Calculated properties

At the r2SCAN+U level, K3MnO4 in I-42m shows an average volume per atom of 18.3 Å^3/atom.
According to DFT-r2SCAN, KNbWO6 in P2 has an average volume per atom of 13.6 Å^3/atom.
According to DFT-r2SCAN, trigonal CaCd2P2 in P-3m1 has an average volume per atom of 22.4 Å^3/atom. When it is measured, the volume is 22.28 Å³/atom (diffraction).
According to DFT-r2SCAN, orthorhombic V2CH in Pbcn has an average volume per atom of 8.3 Å^3/atom.